When half-Heusler TaFeSb [F-43m] (+1% biaxial strain in the (001) plane) is calculated with GW (G0W0@PBE), the calculated smallest direct gap is 1.008 eV.
We ran rSCAN on Ag₂AuSn [F4̄3m, no. 216] (remark: doubtful: it includes the strain energy of another functional's geometry) and found that its enthalpy of formation is 0.0 eV per atom.
Experimentally, InAs0.50Sb0.50 (alloy, zinc blende, F-43m) has a band gap of 0.11 eV (film, 5 K, magneto-infrared transmission). When In₂SbAs [P4̄m2, no. 115] is calculated with PBE0 (remark: doubtful: the run may have ended in a false, metastable or unconverged electronic or spin state), the calculated band gap is 0.0 eV.
When Fe2Co3Ni3 [Pmmm] (+2.4% uniaxial strain along [100]) is calculated with DFT (LDA), the N(E) within ~0.2 eV of EF is 0.928 states/eV per atom, the spin polarization near EF is -55.05 % and the maximum site-projected spin moment is 2.623 Bohr magnetons.
We ran r²SCAN+rVV10 on Cu₂InGaO₄ [P3̄m1, no. 164] (-2.4% (0001) biaxial strain) and found that its calculated band gap is 0.6 eV.
When La₂CoAlO₆ [P4/mmm, no. 123] (-1% (100) biaxial strain) is calculated with MACE-MPA-0 (machine-learned potential), the E(ε) − E(0) is 2.367 meV atom⁻¹ and the ⟨σ∥⟩ (tension positive) is -3.434 GPa.
We ran DFT (PBEsol) on Pb₂ZrTiO₆ [Amm2, no. 38] (remark: doubtful) and found that its average electron effective mass is 0.85 m_e.
We ran DFT (PBE) on CoNiGeSi [Pm] (remark: doubtful: it includes the strain energy of another functional's geometry) and found that its enthalpy of formation is -0.4 eV per atom.
Experimentally, BiFeO3 (R3c) at ambient pressure has a volume of 12.47 Å³/atom (295 K, diffraction). We ran DFT (PBEsol) on BiFeO3 [R3c] (at 5 GPa) and found that its cell volume per atom is 12 Å3/atom.
We ran rev-vdW-DF2 on SnMgS2 [P4mm] (at 4 GPa) and found that its calculated band gap is 0.0 eV.
We ran PET-OMAD-S (machine-learned potential) on TiWO₅ [I4mm, no. 107] and found that its cell volume per atom is 17 Å3/atom.
When Cs2TaNbO6 [P4/mmm] is calculated with DFT (LDA), the lowest zone-center optical phonon frequency (negative if imaginary) is -308.6 cm⁻¹.
When Cu₅CdVO₆ [Cc, no. 9] is calculated with PBE+U, the magnetic moment per atom is 0.0 μB per atom.
When SnSi₃ [R3, no. 146] is calculated with DFT (PBE), the density ρ is 3.542 g/cm^3, the avg. NN distance rNN is 2.430 angstrom, the lattice parameter along the a axis is 7.020 angstrom, the lattice parameter c is 20.06 angstrom and the average distance from the Sn site to its 4 nearest neighbors is 2.632 angstrom.
When ScGaAl2N4 [P4mm] is calculated with WC, the hole effective mass (harmonic mean over directions) is 0.311 m_e.
We ran DFT (PBE) on Mg3ZnO4 [R-3m] (+0.5% uniaxial strain along [11-20]) (remark: without LO-TO splitting) and found that its top zone-centre optical mode is 628 cm⁻¹.
We ran SevenNet-l3i5 (machine-learned potential) on HfZr₂TiO₈ [I4̄, no. 82] (+1.5% (110) biaxial strain) and found that its E(ε) − E(0) is -1.562 meV atom⁻¹ and its ⟨σ∥⟩ (tension positive) is -0.432 GPa.
As measured, ThTi2O6 (C2/c) has a volume of 12.07 Å³/atom (diffraction). When ThTi₂O₆ [C2/c, no. 15] is calculated with SevenNet-0 (machine-learned potential), the cell volume per atom is 12 Å3/atom.
We ran PET-MAD-S 1.6 (machine-learned potential) on GaN (-1% axial strain in the [11̄00] direction) and found that its E(ε) − E(0) is 1.073 meV atom⁻¹ and its axial stress under uniaxial loading (tensile positive) is -2.976 GPa.
When KFeZr₂O₆ [Amm2, no. 38] is calculated with SevenNet-0 (machine-learned potential) (remark: not the ground state), the cell volume per atom is 15 Å3/atom.
We ran GFN1-xTB (tight binding) on W₃TaS₂Se₆ [P3m1, no. 156] and found that its N(E) within ~0.4 eV of EF is 0.280 states/eV per atom.
We ran PW91 on ZrCuP [P-62m] and found that its calculated band gap is 0.0 eV.
We ran DFT (PBEsol) on GeSb₂Se₂Te₂ [Imm2, no. 44] and found that its enthalpy of formation is -0.1 eV per atom.
When Cd₂Zn₃S₃Se₂ [R3m, no. 160] (+0.8% (0001) biaxial strain) is calculated with Stillinger-Weber (force field), the cell volume per atom is 23 Å3/atom.
When an atomically thin sheet of MnPS₃ (in the MnPSe₃ lattice) is calculated with DFT (PBEsol), the calculated band gap is 0.0 eV.
When MgZnIn₄O₈ [F4̄3m, no. 216] is calculated with DFT (PBE), the lattice parameter along the a axis is 9.036 angstrom, the density ρ is 6.095 g/cm^3, the avg. NN distance rNN is 2.095 angstrom, the d_min(Zn–first shell) is 2.053 angstrom and the longest center-to-vertex distance in the Zn coordination polyhedron is 2.053 angstrom.
In experiments on AgCl (Fm-3m), the volume is 21.33 Å³/atom (diffraction). We ran DFT (PBEsol) on rock-salt AgCl [Fm-3m] and found that its cell volume per atom is 20 Å3/atom.
When GeSi₂N₄ [Pm, no. 6] (-3% biaxial (100) strain at constant perpendicular cell length) is calculated with HSE06@PBE, the calculated smallest direct gap is 5.867 eV.
As measured, LiCoPO4 (Pnma) has an optical gap of 4.6 eV (powder, main absorption edge in diffuse reflectance). We ran DFT (PBE) on LiCoPO₄ [I4̄, no. 82] and found that its calculated band gap is 1.3 eV.
When GeSc₂Se₂Te₂ [Imm2, no. 44] (-2.4% axial strain in the [001] direction) is calculated with DFT (PBE), the hole effective mass (harmonic mean over directions) is 0.268 m_e, the E(ε) − E(0) is 5.148 meV atom⁻¹ and the axial stress under uniaxial loading (tensile positive) is -2.771 GPa.
When GeSi₉ [I4̄m2, no. 119] is calculated with optB88-vdW, the calculated smallest direct gap is 0.592 eV.
When GeSi₂O₆ [C2, no. 5] (+1% (001) biaxial strain) is calculated with DFT (PBEsol) (remark: doubtful), the longest center-to-vertex distance in the O coordination polyhedron is 1.760 angstrom.